Task: estimate the DFT-PBEsol result for the (100) surface of Rb2NbO3F in I4mm (6.0 Å film).
Answer: conduction band minimum below the vacuum level 2.98 eV

Task: estimate the r2SCAN+rVV10 result for Ga2Mn2Si in P-3m1.
Answer: formation enthalpy -0.18 eV/atom

Q: What does DFT-PBEsol give for Ga2In2Ti2Ca in Imm2?
A: The DOS near E_F (about ±0.4 eV) is 0.778 states/eV per atom, the VRH shear modulus G is 47.23 GPa, the VRH Young's modulus is 118.8 GPa, the highest Γ-point phonon frequency of the simulation cell is 256.5 cm-1, the ΔH_mix relative to CaTi2Ga4 (I4/mmm) and CaTi2In4 (I4/mmm) is 31.92 meV atom⁻¹ and the Voigt-Reuss-Hill Poisson ratio ν_VRH is 0.258.

Task: estimate the DFT-HSE06 result for the point defect Mn_Al (site 1 of 2) in Al4SrO7 in C2/c (1 in every 8 substituted).
Answer: lattice parameter along the a axis 13.28 Å, cell parameter along the b axis 9.138 Å, unit cell dimension c 5.492 Å, mean distance between the dopant and its 4 nearest neighbours 1.928 Å and relative change in volume per atom 0.459 %

Q: What does DFT-r2SCAN give for a neutral Pd vacancy (next to 6 Ba and 1 Rh) in Ba6RhPd2Au in R3 (30-atom cell, from the pure elements)?
A: The energy of formation is 0.72 eV.

Q: What does DFT-r2SCAN give for a (10-10) film of AgTl2VCl6 (about 12 Å thick (on the ordered crystal's own axes), with F for the outermost Cl)?
A: The theoretical band gap E_g is 0.87 eV.

Task: estimate the DFT-r2SCAN result for the point defect Ta_Mo in a sheet of MoTe2 (1 in every 12 substituted).
Answer: lattice parameter along the a axis 3.570 Å, thickness between the outermost atoms 3.619 Å, mean distance between the dopant and its 6 nearest neighbours 2.772 Å and areal strain based on area per atom 0.467 %

Q: What does MACE-MPA-0 (machine-learned potential) give for ZrIn3TlTe4 in P-1?
A: The VRH shear modulus G is 8.56 GPa, the VRH Young's modulus is 21.96 GPa, the highest Γ-point phonon frequency of the simulation cell is 136.3 cm-1, the Voigt-Reuss-Hill Poisson ratio ν_VRH is 0.283, the aggregate compressional wave velocity V_P is 2.105 km s⁻¹ and the polycrystalline transverse sound velocity is 1.157 km s⁻¹.

Q: What does PET-OMat-S (machine-learned potential) give for Li3CeBiAs in C2/m?
A: The formation enthalpy is -0.78 eV/atom.

Task: estimate the r2SCAN+SOC result for the (001) surface of Y2Ge3 in Immm (8.3 Å film).
Answer: E_surf 1.82 J/m2

Q: What does vdW-DF give for ZnCuLaMg in F-43m (remark: doubtful: it includes the strain energy of another functional's geometry)?
A: The formation enthalpy is -0.26 eV/atom.

Q: What does MACE-MPA-0 (machine-learned potential) give for ZnO2 in Pa-3?
A: The bulk modulus is 139 GPa.
As measured, ZnO2 (Pa-3) has a bulk modulus of 174 GPa (nanostructure, compression to 36 GPa at room temperature).

Task: estimate the DFT-r2SCAN result for the neutral point defect Va_Zr (site 2 of 4) in Zr8CN7 in P4/mmm (32-atom supercell).
Answer: DOS near E_F (about ±0.4 eV) 0.259 states/eV per atom

Task: estimate the DFT-r2SCAN result for a (001) slab of In2RhLa in Cmcm (slab thickness = 11.9 Å).
Answer: DOS near E_F (about ±0.2 eV) 0.626 states/eV per atom

Q: What does MS-PBEl give for Lu substituting for Sr in SrCa3O4 in Pm-3m (1 in 4) (remark: doubtful: the moment doesn't fit the electron count, so bands are partly filled on this k-mesh)?
A: The net magnetic moment of the simulation cell (spin only) is 0.778 μB and the largest local magnetic moment (spin contribution) is 0.035 μB.

Q: What does DFT-HSE06 give for a (100) film of Co3Ga (about 7 Å thick, with In for the outermost Ga) (remark: doubtful: the cells may be in different spin or electronic states, so their differences needn't come from the stated change)?
A: The total magnetic moment per atom is 1.25 μB/atom.

Task: estimate the DFT-PBEsol result for a (001) slab of CuBaAs in P2_13 (slab thickness = 13.2 Å).
Answer: ionization energy 2.95 eV

Q: What does DFT-r2SCAN give for the point defect Se_Si (site 2 of 2) in Y2Si2O7 in P2_1/m (1 in every 8 substituted)?
A: The ΔE_sub is 7.03 eV.

Q: What does DFT-HSE06 give for Al2Y6O in Fm-3m?
A: The bulk modulus is 65 GPa.

Task: estimate the mTASK result for the neutral point defect Al_Zn in AlZn3Mg2 in R-3m (24-atom supercell).
Answer: DOS near E_F (about ±0.4 eV) 0.278 states/eV per atom

Q: What does DFT-PBEsol give for Ni substituting for Cu in NaCu3V4O12 in Im-3 (1 in 6) (remark: doubtful)?
A: The ΔE_sub is 0.10 eV.

Task: estimate the SevenNet-0 (machine-learned potential) result for BiSc2La2Sb in I4mm.
Answer: VRH shear modulus G 14.71 GPa, VRH Young's modulus 40.61 GPa, single-crystal elastic constant C11 68.17 GPa, single-crystal elastic constant C12 53.67 GPa, single-crystal elastic constant C13 46.82 GPa and single-crystal elastic constant C33 78.71 GPa

Q: What does DFT-HSE06 give for a (11-20) slab of NiTe in R3m (slab thickness = 5.2 Å) (remark: doubtful: it includes the strain energy of another functional's geometry)?
A: The E_surf is 0.41 J/m2.

Task: estimate the WC result for the point defect Pt_Ir (next to 12 Ir) in Ir3Ru in P-6m2 (1 in every 27 substituted).
Answer: DOS near E_F (about ±0.4 eV) 1.023 states/eV per atom